First-principles data

In<sub>3</sub>AlAs<sub>4</sub> in P3m1, #156, +1.5% biaxial strain in the (0001) plane, other dimensions held; PET-OMAD-S (machine-learned potential) (remark: without LO-TO splitting); maximum zone-center phonon frequency (no LO-TO splitting): 331 cm⁻¹
Cs2SnCl4Br2 in I4/mmm; LDA; CBM effective mass: 0.38 m_e
MgAl<sub>2</sub>O<sub>4</sub> in Imma, #74; PBEsol; mean atomic volume: 9.3 Å³/atom; vs expt.: MgAl2O4 (Fd-3m): volume 9.87 Å³/atom (diffraction)
L12 Pt<sub>3</sub>Ag, -1% uniaxial strain along [110]; PET-OMat-S (machine-learned potential); mean atomic volume: 15.9 Å³/atom; vs expt.: unstrained Pt3Ag (Pm-3m): volume 14.83 Å³/atom (diffraction)
In<sub>3</sub>GaAlN<sub>5</sub> in R3m, #160; vdW-DF3-opt2; mean atomic volume: 13.8 Å³/atom
Ca2PtSe in R-3m; PET-MAD-S 1.6+D3(BJ) (machine-learned potential); ΔH<sub>f</sub>: -1.46 eV per atom
Nb<sub>3</sub>Co<sub>2</sub>Cu in P-3m1, #164; r²SCAN; D(E) averaged from about 0.2 eV below to about 0.2 eV above E<sub>F</sub>: 0.811 states/eV per atom
Cd<sub>2</sub>ZnSe<sub>3</sub> in Cc, #9; DD-PBE0; computed direct band gap: 1.635 eV; vs expt.: Cd2ZnSe3 (alloy, P63mc): band gap 1.99 eV (295 K, photoluminescence)
Mg<sub>2</sub>Ga<sub>2</sub>Se<sub>3</sub>Te<sub>2</sub> in P-3m1, #164; B1WC; computed band gap: 1.86 eV
Na<sub>3</sub>InI<sub>6</sub> in R-3, #148; PBEsol; mean atomic volume: 37.2 Å³/atom
AgCd<sub>2</sub>GaS<sub>4</sub> in Pmn2<sub>1</sub>, #31; r²SCAN; ΔH<sub>f</sub>: -0.74 eV per atom
In<sub>2</sub>Ga<sub>3</sub>Sb<sub>3</sub>As<sub>2</sub> in R3m, #160; AM05; computed band gap: 0.00 eV